DFT results

PBEsol run on Al5Re3Sm4 (C2221, #20) finished: V/N = 19.5 Å³/atom
HSE06 run on 2H delafossite silver aluminate finished: V/N = 11.0 Å³/atom [observed: volume 11.09 Å³/atom (diffraction)]